Calculated properties

At the r²SCAN level, monoclinic Fe2CoPd3 (space group P2/m) shows an average nearest-neighbor distance at the 12-coordinate Pd site of 2.679 angstrom.

At the r²SCAN level, orthorhombic Li2HgBr4 (space group Ama2) shows a formation enthalpy of -1.3 eV atom⁻¹.

At the GGA-PBEsol level, K6ZnCdH10 (space group I-42m) (+2% biaxial strain in the (001) plane) shows an effective mass of electrons of 0.61 mₑ.

At the LAK level, MnP-type IrSi (space group Pnma) (+4.5% uniaxial strain along [010], other dimensions held) shows an electronic DOS in a window of about ±0.2 eV centered on the Fermi energy of 0.491 states/eV per atom.

At the r²SCAN level, trigonal AlGa3AsSb3 (space group P3m1) (+2% biaxial strain parallel to (0001), zero out-of-plane strain) shows an electronic DOS in a window of about ±0.2 eV centered on the Fermi energy of 0.033 states/eV per atom, a strain energy per atom of 9.101 meV per atom and a half-trace of the in-plane stress tensor (compression negative) of 2.599 GPa.

At the GGA-PBEsol level, Pt2FeCo (space group Imm2) shows a magnetization M of 1.4 μ_B/atom.

At the r2SCAN+SOC level, PdTe2 (space group P-3m1) (-3% biaxial strain in the (10-10) plane) shows an electronic DOS in a window of about ±0.2 eV centered on the Fermi energy of 0.468 states/eV per atom, a ⟨vF⟩ of 6.383 10⁵ m/s and a half-trace of the in-plane stress tensor (compression negative) of -2.629 GPa.

According to rev-vdW-DF2, Fe4NiGa5 (space group P4/mmm) has an electronic DOS in a window of about ±0.2 eV centered on the Fermi energy of 0.972 states/eV per atom, an electron spin polarization in an energy window around EF of -57.74 % and a maximum spin magnetic moment on a single atom of 0.771 Bohr magnetons.

According to HSE06+D3, triclinic H3Se2 (space group P1) (remark: doubtful) has a directionally averaged hole effective mass (harmonic mean) of 2.776 mₑ.

According to PBEsol+D3(BJ), orthorhombic dilithium sulfide (Li2S) (space group Pnma) has a volume per atom of 13 A^3/atom. Experimentally, Li2S (Fm-3m) has a volume of 15.62 Å³/atom (diffraction).

According to r²SCAN, rhombohedral SrCr4Se8 (space group R-3m) (antiferromagnetic order between adjacent (10-10) planes) has a magnetization M of 0.0 μ_B/atom.

According to EAM (force field), trigonal Ti3Co3Cu4 (space group P3m1) (remark: doubtful: it relaxed to a cell whose proportions differ from the given one's by over 8%) has a volume per atom of 14 A^3/atom.